Calculated properties

HfIr4Sc (F-43m) by SCAN => cell volume per atom 15.9 A^3/atom
ordered In0.75Al0.25N (Pm), uniaxial strain ε = -1.5% along [010] by PET-MAD-S 1.6 (machine-learned potential) => cell volume per atom 14.0 A^3/atom
GeO4Ti (P-421m) by PBEsol => cell volume per atom 9.9 A^3/atom
BaSrRu2O6 (Fm-3m) by PBEsol => cell volume per atom 12.3 A^3/atom
GaAlO3 (R32), +1.5% biaxial strain in the (0001) plane by LDA => cell volume per atom 9.2 A^3/atom
NaCl-type molybdenum mononitride by rev-vdW-DF2 => cell volume per atom 10.2 A^3/atom [measured: MoN (P63mc): volume 10.01 Å³/atom (diffraction)]
MnNiInSn (F-43m) by AM05 => cell volume per atom 17.3 A^3/atom
La3Cr5PbO14 (P321) by PBE+U => cell volume per atom 13.9 A^3/atom